{"compound": "Ta3B2", "space_group": "P4/mbm", "system": "substitutional Na on the Ta site (12-fold site), 1 in 18", "method": "DFT-PBEsol", "electronic density of states near the Fermi level (within about 0.4 eV) [states/eV per atom]": 0.324}
{"compound": "Y3PSb2", "space_group": "I4/mmm", "system": "(100) facet, 10.5 Å film", "method": "PET-OMAD-S (machine-learned potential)", "γ_surf [J/m²]": 1.16}
{"compound": "Cr2TeO6", "system": "(001) film, about 9 Å thick, with S for the outermost O", "method": "hybrid DFT (HSE06)", "largest atomic spin magnetic moment [Bohr magnetons]": 2.565}
{"compound": "TaAu4", "space_group": "I4/mmm", "method": "DFT (r2SCAN)", "electronic density of states near the Fermi level (within about 0.4 eV) [states/eV per atom]": 0.426}
{"compound": "Mg2Cd3AgCu2", "space_group": "C222", "method": "hybrid DFT (HSE06)", "ΔHf [eV atom⁻¹]": -0.06}
{"compound": "YAsO", "space_group": "Imm2", "system": "(100) facet, 9.8 Å film", "method": "DFT-PBEsol", "remark": "doubtful: the cell's symmetry or starting geometry may have kept it from a lower structure", "electronic density of states near the Fermi level (within about 0.2 eV) [states/eV per atom]": 0.390}
{"compound": "YMn2B2", "space_group": "I4/mmm", "system": "neutral Mn vacancy, 25-atom cell, from the pure elements", "method": "DFT-PBEsol", "defect formation enthalpy ΔHf [eV]": 2.19}
{"compound": "GaAl3N2SbAs", "space_group": "Cm", "method": "PET-OMat-S (machine-learned potential)", "atomic volume [A^3/atom]": 18.1}
{"compound": "Mo2WPt6Cu3", "space_group": "Cmmm", "method": "hybrid DFT (HSE06)", "electronic density of states near the Fermi level (within about 0.4 eV) [states/eV per atom]": 0.396}
{"compound": "Sr4Al2Ge2AsP", "space_group": "Pm", "method": "DFT (r2SCAN)", "density ρ [g/cm³]": 3.716, "average distance from each atom to its closest neighbor [Å]": 2.634, "unit-cell parameter a [Å]": 7.611, "unit cell dimension b [Å]": 4.270, "cell parameter along the c axis [Å]": 9.441, "β (conventional cell) [degrees]": 107.3}
{"compound": "Ti6Pb2O", "space_group": "P-3m1", "system": "(10-10) facet, 5.1 Å film", "method": "vdW-DF2", "remark": "doubtful: it includes the strain energy of another functional's geometry", "γ_surf [J/m²]": 0.91}
{"compound": "NaTl2CrCl6", "space_group": "P-3m1", "method": "DFT-PBEsol", "magnetic moment [μ_B/atom]": 0.30}
{"compound": "Cd5ZnTe6", "space_group": "P31m", "system": "(10-10) facet, 20.4 Å film", "method": "hybrid DFT (HSE06)", "theoretical band gap [eV]": 1.96}
{"compound": "Mg3Sn2ZnO6", "space_group": "Pm", "system": "neutral Sn vacancy (site 1 of 2), 24-atom cell, from the pure elements", "method": "r2SCAN+D3(BJ)", "defect formation enthalpy ΔHf [eV]": 1.72}
{"compound": "CsRbSnI6", "space_group": "F-43m", "system": "substitutional Fe on the Sn site, 1 in 4", "method": "SOGGA", "remark": "doubtful", "ΔE_sub [eV]": 1.73}
{"compound": "Hf3NbCN2", "space_group": "Imm2", "system": "(010) facet, 6.8 Å film", "method": "vdW-DF-cx", "E_vac − EF [eV]": 2.92}
{"compound": "CeAu4Zn2", "space_group": "I4/mmm", "method": "DFT (LDA)", "theoretical band gap [eV]": 0.00}
{"compound": "Sc2VO5", "space_group": "I-4", "system": "substitutional Ga on the vanadium site (4-fold site), 1 in 5", "method": "HLE17", "net magnetic moment of the simulation cell (spin only) [Bohr magnetons]": 3.009, "largest atomic spin magnetic moment [Bohr magnetons]": 0.877}
{"compound": "CdBiSb", "space_group": "P3m1", "method": "OFR2", "remark": "doubtful", "mean carrier speed at the Fermi energy [10⁵ m/s]": 7.784}
{"compound": "Ta2VO6", "space_group": "C2/m", "method": "DFT-PBEsol", "atomic volume [A^3/atom]": 12.2, "measured": "Ta2VO6 (P42/mnm): volume 11.05 Å³/atom (diffraction)"}
{"compound": "Mg4AgGa5", "space_group": "P4/mmm", "system": "(101) facet, 11.9 Å film", "method": "hybrid DFT (HSE06)", "remark": "doubtful: it includes the strain energy of another functional's geometry", "γ_surf [J/m²]": 0.74}
{"compound": "ZnGa8Al2", "space_group": "P4/mmm", "system": "neutral Ga vacancy (site 2 of 3), 33-atom cell", "method": "mBEEF", "electronic density of states near the Fermi level (within about 0.4 eV) [states/eV per atom]": 0.375}
{"compound": "HfZrCTe", "space_group": "P-3m1", "system": "neutral C vacancy (next to 6 Zr), 32-atom cell", "method": "OFR2", "electronic density of states near the Fermi level (within about 0.4 eV) [states/eV per atom]": 0.372}
{"compound": "ZnCd7S8", "space_group": "Cm", "method": "Stillinger-Weber (force field)", "atomic volume [A^3/atom]": 24.2}